Q: What does LDA give for AuBa2As (space group #225)?
A: The volume is 29.2 Å³ per atom.

Q: What does PET-OMat-S (machine-learned potential) give for Ti3Sb (space group #223)?
A: The volume is 17.7 Å³ per atom.
Experimentally, it has a volume of 17.76 Å³/atom (diffraction).

Task: estimate the MACE-MPA-0 (machine-learned potential) result for PtSb2 (platinum diantimonide) (space group #225).
Answer: volume 24.6 Å³ per atom
Measurements on PtSb2 (Pa-3) find a volume of 22.28 Å³/atom (diffraction).

Task: estimate the r2SCAN+D4 result for Mg3Te2S (space group Cc) (remark: doubtful: it includes the strain energy of another functional's geometry).
Answer: energy of mixing from MgTe and MgS in the F-43m structure 25.30 meV/atom

Q: What does HSE06 give for Al3CoRu2 (space group #65)?
A: The lowest optical phonon at the zone centre (negative if imaginary) is 141.0 cm⁻¹.

Task: estimate the r2SCAN-L result for CdSnN2 (cadmium tin nitride) (space group #122).
Answer: volume 15.8 Å³ per atom

Q: What does r2SCAN give for InGaZnO4 (IGZO) (space group #160) (under an applied pressure of 2.5 GPa)?
A: The volume is 11.5 Å³ per atom.

Q: What does SevenNet-l3i5 (machine-learned potential) give for PtRbF6 (space group #166) (remark: without LO-TO splitting)?
A: The highest zone-center phonon frequency is 553 cm⁻¹.
Experimentally, PtRbF6 (R-3) has a highest zone-centre phonon of 639 cm⁻¹ (powder, 295 K, Raman).

Task: estimate the AM05+U result for V2BiLuO8 (space group #82) (remark: doubtful).
Answer: mean electron effective mass 3.00 electron masses

Task: estimate the LDA result for TiSiC2 (space group #115) (remark: doubtful: the gap is so narrow that the bands may be inverted).
Answer: hole mass (harmonic mean over directions) 0.756 m_e

Q: What does PBEsol give for InScN2 (space group #129)?
A: The bulk modulus is 194 GPa.

Q: What does r2SCAN give for AlGaP2 (space group #160)?
A: The lowest optical phonon at the zone centre (negative if imaginary) is 97.45 cm⁻¹.

Task: estimate the PBEsol result for WYN3 (space group #161).
Answer: formation energy -1.10 eV per atom

Task: estimate the LDA result for MgSnO3 (magnesium metastannate) (space group #12) (remark: doubtful: it includes the strain energy of another functional's geometry).
Answer: formation energy -2.37 eV per atom

Q: What does r2SCAN give for Al2NP (space group #160) (-4.5% (0001) biaxial strain)?
A: The lowest optical phonon at the zone centre (negative if imaginary) is 157.3 cm⁻¹.

Q: What does r2SCAN give for Pt3Ti (space group #139) (remark: without LO-TO splitting)?
A: The highest zone-center phonon frequency is 185 cm⁻¹.

Q: What does HISS give for stannite-type ZnCu2GeTe4 (uniaxially strained by -1.5% along [110])?
A: The volume is 26.9 Å³ per atom.

Q: What does PET-MAD-S 1.6 (machine-learned potential) give for ZnCaAsH (space group #166)?
A: The shear modulus (Hill average) is 43.42 GPa, the Young's modulus (Hill average) is 102.5 GPa, the elastic constant C11 is 123.6 GPa, the elastic constant C12 is 26.41 GPa, the elastic constant C13 is 21.98 GPa and the elastic constant C33 is 97.21 GPa.

Task: estimate the MS-PBEl result for cristobalite-type AlPO4 (space group I-4).
Answer: calculated smallest direct gap 6.335 eV

Q: What does r2SCAN give for TiVIr2O8 (space group Immm)?
A: The volume is 10.4 Å³ per atom.

Q: What does DD-r2SCANH+SOC give for Al4O4I3Br (space group Cm)?
A: The calculated smallest direct gap is 3.661 eV.

Task: estimate the MS-PBEl result for InY2La (space group #25) (remark: doubtful: it includes the strain energy of another functional's geometry).
Answer: formation energy -0.24 eV per atom

Q: What does r2SCAN-L give for InAg2Hf (space group #225)?
A: The volume is 19.2 Å³ per atom.

Task: estimate the HSE06 result for Ta3Ni2 (space group I4/mmm).
Answer: lowest optical phonon at the zone centre (negative if imaginary) 108.0 cm⁻¹